Computed values

Formula  Space group  Case  measured  Functional  Remark  Result
orthorhombic CH₄N₂Se  Pmc2₁, No. 26  in the CH₄N₂S lattice  -  rMGGAC  doubtful: a control may not isolate what it is meant to, or may not be quite as described  calculated lowest direct band-gap energy E_dir 3.708 eV
B8 magnesium telluride  -  -1% [11̄00] uniaxial strain  unstrained MgTe (F-43m): band gap = 3.5 eV (quoted in the Experimental column of Table 1)  SCAN0  -  calculated lowest direct band-gap energy E_dir 3.948 eV; total energy per atom referenced to zero strain 0.602 meV per atom; axial stress under uniaxial loading (tensile positive) -0.713 GPa
calcium ferrite-type CaAl₂O₄  -  under biaxial strain of +3% in the (001) plane, other dimensions fixed  -  HSE06  -  calculated lowest direct band-gap energy E_dir 6.778 eV
monoclinic Cd2 Pb1 Rb2 Se4  C2/m, No. 12  pressure: 4 GPa  -  PBEsol  -  calculated lowest direct band-gap energy E_dir 1.781 eV
triclinic C₆H₁₆O₄P₂  P1̄, No. 2  pressure: 2 GPa  -  B1WC  -  calculated lowest direct band-gap energy E_dir 5.606 eV
triclinic C₉H₄Cl₃IO  P1̄, No. 2  pressure: 6 GPa  -  LDA  -  calculated lowest direct band-gap energy E_dir 3.107 eV
monoclinic C4 F12 O5 Sb2  C2/c, No. 15  pressure: 2 GPa  -  DD-PBE0  -  calculated lowest direct band-gap energy E_dir 9.112 eV
BiSBr  P3m1  -  BiSBr (Pnma): smallest direct gap = 2.03 eV (film, photothermal deflection spectroscopy)  LDA  -  calculated lowest direct band-gap energy E_dir 1.636 eV
CH3N3O2Se  P-1  -  -  DSH  -  calculated lowest direct band-gap energy E_dir 7.283 eV
Y2Si2O7  P21/m  +0.5% biaxial strain in the (010) plane  -  HSE06  -  calculated lowest direct band-gap energy E_dir 7.151 eV
C2H6Zn  P21/c  at 0.5 GPa  -  HSE06+D3(BJ)  -  calculated lowest direct band-gap energy E_dir 5.653 eV
Ca2BiTaO6  C2/m  -  -  PBEsol  -  calculated lowest direct band-gap energy E_dir 2.399 eV
tetragonal As1 Ca1 N1 Sr2  P4/mmm, No. 123  -  -  HSE06  -  calculated lowest direct band-gap energy E_dir 0.938 eV
monoclinic Br2 Hf1 I4 In2  C2/m, No. 12  ε_biax = +3% in the (100) plane  -  HSE06  -  calculated lowest direct band-gap energy E_dir 3.025 eV; total energy per atom referenced to zero strain 3.430 meV per atom; average in-plane stress (tensile positive) 0.371 GPa
tetragonal ordered Cd₀.₈Zn₀.₂Se  I4̄, No. 82  ε_biax = -2.4% in the (001) plane  -  r²SCAN  -  calculated lowest direct band-gap energy E_dir 1.107 eV
trigonal As1 Cd6 Cs3 P5 Rb3  P31m, No. 157  -1.5% [11̄00] uniaxial strain  -  r²SCAN  -  calculated lowest direct band-gap energy E_dir 0.509 eV
monoclinic Li2 Se2 Sr1  C2/c, No. 15  -  -  DD-r2SCANH  -  calculated lowest direct band-gap energy E_dir 4.607 eV
chalcopyrite-type zinc germanium diphosphide  -  ε_biax = -0.5% in the (110) plane  unstrained ZnGeP2 (I-42d): smallest direct gap = 2.39 eV (300 K, reflectance spectra); unstrained ZnGeP2 (chalcopyrite, I-42d): hole mass = 0.5 m_e  HSE06  -  calculated lowest direct band-gap energy E_dir 2.038 eV; hole effective mass m_h* harmonically averaged over directions 0.250 mₑ; total energy per atom referenced to zero strain 0.564 meV per atom; average in-plane stress (tensile positive) -0.929 GPa
trigonal Pb6 S1 Se4 Te1  P3m1, No. 156  ε_biax = +2.4% in the (0001) plane  -  PBEsol  doubtful: the gap is so narrow that the bands may be crossed or inverted  calculated lowest direct band-gap energy E_dir 0.306 eV
NaLiNb2Te4  P-3m1  on the lattice of NaLiNb2Se4  -  LDA  -  calculated lowest direct band-gap energy E_dir 1.137 eV
orthorhombic Cd3 Pb2 Se5  Imm2, No. 44  -  -  N12-SX  -  calculated lowest direct band-gap energy E_dir 2.421 eV
Y2In4O9  Cm  -  -  PBEsol  -  calculated lowest direct band-gap energy E_dir 1.676 eV
monoclinic Ca1 Cd2 S3  C2/m, No. 12  -  -  r²SCAN  -  calculated lowest direct band-gap energy E_dir 2.222 eV
rhombohedral strontium indium oxide  R3̄m, No. 166  -  SrIn2O4 (orthorhombic, Pnma): band gap = 3.67 eV (powder, diffuse reflectance)  PBEsol  -  calculated lowest direct band-gap energy E_dir 0.967 eV
Cs2TaOBr5  I4mm  at 1.5 GPa  -  HSE06  -  calculated lowest direct band-gap energy E_dir 3.040 eV
tetragonal Au2 Ca2 F2 S1 Te1  P4mm, No. 99  -  -  HSE06  -  calculated lowest direct band-gap energy E_dir 1.088 eV
triclinic C₁₄H₁₂O₈S₄  P1̄, No. 2  +2.4% [100] uniaxial strain  -  r2SCAN+D3(BJ)  -  calculated lowest direct band-gap energy E_dir 0.980 eV
CdZn3Se4  P-4m2  -  CdZn3Se4 (alloy, F-43m): band gap = 2.46 eV (film, 15 K, photoluminescence)  HSEsol  -  calculated lowest direct band-gap energy E_dir 2.003 eV
Mg3Sn3Se2Te4  C2/m  +1% uniaxial strain along [001]  -  HSE06  -  calculated lowest direct band-gap energy E_dir 0.826 eV
cassiterite (tin(IV) oxide)  -  ε_biax = -2.25% in the (100) plane  unstrained SnO2 (P42/mnm): band gap = 3.6 eV (300 K, optical)  HSE06  -  calculated lowest direct band-gap energy E_dir 3.199 eV; hole effective mass m_h* harmonically averaged over directions 1.479 mₑ; total energy per atom referenced to zero strain 11.92 meV per atom; average in-plane stress (tensile positive) -6.866 GPa
trigonal Cd1 Hg3 Se8 Zn4  P3m1, No. 156  ε_biax = +1.6% in the (101̄0) plane  -  HSE06  -  calculated lowest direct band-gap energy E_dir 0.574 eV; total energy per atom referenced to zero strain 3.723 meV per atom; average in-plane stress (tensile positive) 1.418 GPa
triclinic C₂₂H₁₈O₂  P1̄, No. 2  pressure: 1 GPa  -  non-SCC DFTB+LJ (tight binding)  -  calculated lowest direct band-gap energy E_dir 3.227 eV